Computed values

We ran HSE06 on KNa₂NbO₄ (I4̄2m) and found that its calculated least direct gap is 6.15 eV.
We ran r2SCAN+U on NiMoO₃ (P1̄) (remark: the magnetic order is undecided) and found that its magnetic moment is 0.0 μB per atom.
When MnRhAs (P6̄2m) is calculated with r²SCAN, the bulk modulus is 147 GPa. In the lab, it shows a bulk modulus of 117.2 GPa (high-pressure X-ray diffraction).
When CaSnO3 (Cmcm) is calculated with r²SCAN, the volume is 12 Å³ per atom. When CaSnO3 (Pm-3m) is measured, the volume is 10.97 Å³/atom (diffraction).
We ran PBEsol, fully quasi-harmonic on CsCd₃ScS₅ (R3m) and found that its mean linear thermal expansion at 300 K in the full quasi-harmonic approximation by PBEsol is 10.1 10⁻⁶/K.
When Sr₃Cu₂O₄I₂ (I4/mmm) is calculated with r2SCAN+rVV10, the magnetic moment is 0.0 μB per atom.
When La₂FeSb₄ (P4̄m2) is calculated with r²SCAN, the magnetic moment is 0.0 μB per atom.
We ran r²SCAN on LaSc(BO₃)₂ (R3̄c) and found that its energy above competing phases is 13 meV/atom.
We ran PBE on GdMnO4 (I41/a) and found that its largest atomic moment is 6.83 μB, its magnetisation is 0.00 T and its lead of parallel spins over the best other order is -11 meV per magnetic atom.
We ran PBE on LaPtAl (Pnma) and found that its volume is 22 Å³ per atom.
We ran r²SCAN on La₂EuMg₃ (P3̄m1) and found that its largest atomic moment is 6.99 μB, its magnetisation is 0.00 T, its size of the spin polarisation at Fermi level is 0.0 % and its lead of parallel spins over the best other order is -4 meV per magnetic atom.
When ordered LaHf₀.₅Ti₀.₅O₃ (P2₁/c) is calculated with r²SCAN, the volume is 13 Å³ per atom.
We ran r²SCAN on YAcS₃ (Pnma) and found that its formation energy is -2.5 eV per atom.
We ran r2SCAN+rVV10 on LiBe2PCl2 (P-3m1) and found that its calculated band gap is 2.6 eV.
We ran PBE on AgMnCrF₆ (R3) and found that its volume is 14 Å³ per atom.
When CuAlGeSe₄ (I4̄) is calculated with HSE06, the magnetic moment is 0.0 μB per atom.
When AgFeSiO₄ (I4̄) is calculated with r2SCAN+rVV10, the largest atomic moment is 3.70 μB, the magnetisation is 0.00 T and the lead of parallel spins over the best other order is -8 meV per magnetic atom.
When CsFeGeO4 (F-43m) is calculated with r2SCAN+U+rVV10, the largest atomic moment is 3.81 μB, the magnetisation is 0.00 T and the lead of parallel spins over the best other order is -26.6 meV per magnetic atom.
When KAuSb (P6₃/mmc) is calculated with r²SCAN, the largest atomic moment is 0.08 μB, the magnetisation is 0.03 T, the size of the spin polarisation at Fermi level is 35 % and the lead of parallel spins over the best other order is 6 meV per magnetic atom.
When wurtzite cobalt(II) oxide is calculated with r²SCAN, the density is 5.40 g/cm³ and the cohesive energy is 4.89 eV/atom. As measured, CoO (Fm-3m) has a cohesive energy of 911.8 kJ/mol (298 K). As measured, CoO (halite, Fm-3m) has a density of 6.45 g/cm³ (calculated from molar volume).
When MgTi₂C (P6₃/mmc) is calculated with r²SCAN, the magnetic moment is 0.0 μB per atom.
We ran r2SCAN+rVV10 on chalcopyrite BeGeP₂ and found that its calculated band gap is 1.1 eV.
We ran PBEsol+DMFT at 600 K, paramagnetic on CuPdO₂ (Pmmm) (double counting: following, kelvin: 600) and found that its paramagnet's gap by DMFT is 0.3 eV, its paramagnet's largest lasting local moment along one axis by DMFT is 0.8 μB and its largest instantaneous local moment along one axis by DMFT is 0.95 μB.
When Cs₆HgBi₂ (Fm3̄m) is calculated with PBE, the magnetic moment is 0.1 μB per atom.
When Li₅Mn₃F₁₂ (P1̄) is calculated with r2SCAN+U, the density is 3.42 g/cm³ and the energy above competing phases is 28 meV/atom.
We ran r2SCAN fit to orders on RbIrTcF₆ (F4̄3m) (transition: Néel) and found that its Curie-Weiss temperature by the fit to orders is -94 K and its magnon bandwidth by the fit to orders is 11 meV.
When Ac₂Ge₂F (Cmcm) is calculated with r²SCAN, the formation energy is -1.7 eV per atom.
We ran r2SCAN+rVV10 on CoCN2 (P63/mmc) and found that its volume is 10 Å³ per atom. When it is measured, the volume is 10.49 Å³/atom (293 K, diffraction).
We ran r²SCAN on SrSiN₂ (Pna2₁) and found that its density is 4.40 g/cm³ and its cohesive energy is 5.33 eV/atom.
We ran r2SCAN+rVV10 on BaRhBi (P2₁3) and found that its volume is 31 Å³ per atom.
When TaCoC (Pnma) is calculated with r²SCAN, the magnetic moment is 0.0 μB per atom.
When Ca₄Rh₇As₆ (Im3̄m) is calculated with r²SCAN, the formation energy is -0.9 eV per atom.